spinel CdAl2O4 (P = 4 GPa) was studied in evGW@r2SCAN, where its calculated Eg^dir equals 5.820 eV. Mg5HgSTe5 (space group Pmm2) was studied in DFT (PBEsol), where its calculated Eg^dir equals 1.310 eV. Within r2SCAN0, CaCdCu4O6 (space group P21/m) (remark: doubtful: the k-points may have missed a band edge, or a crossing of bands) is found to have a calculated Eg^dir of 0.334 eV. Within GW (G0W0 from HSE06), trigonal In2Ga3Al3Sb8 (space group No. 156) is found to have a calculated Eg^dir of 0.923 eV. In the lab, unstrained PbSnO3 (Fd-3m) shows a band gap of 2.8 eV (powder, UV-vis diffuse reflectance). Within r2SCAN meta-GGA, tetragonal PbSnO3 (space group No. 140) (-1.5% biaxial strain parallel to (001)) is found to have a calculated Eg^dir of 2.989 eV. Within DFT (PBEsol), MgCdZn2S4 (space group I-42m) (+0.75% biaxial strain in the (001) plane) is found to have a calculated Eg^dir of 1.998 eV. monoclinic Ga6As5Sb (space group No. 6) was studied in r2SCAN meta-GGA, where its calculated Eg^dir equals 0.388 eV. RbK4CuBi2 (space group R-3m) was studied in AM05, where its calculated Eg^dir equals 0.473 eV. Within HSE06 hybrid DFT, orthorhombic ordered CaS0.25Se0.75 (space group No. 65) is found to have a calculated Eg^dir of 3.075 eV. trigonal Zn6S5Se (space group No. 157) was studied in B3PW91, where its calculated Eg^dir equals 3.562 eV. Within HSE06+D3(BJ), orthorhombic ScOBr (space group No. 59) is found to have a calculated Eg^dir of 4.927 eV. monoclinic ZnAl2SnN4 (space group No. 6) (+1% biaxial strain parallel to (001)) was studied in HSE06@PBE, where its calculated Eg^dir equals 2.142 eV.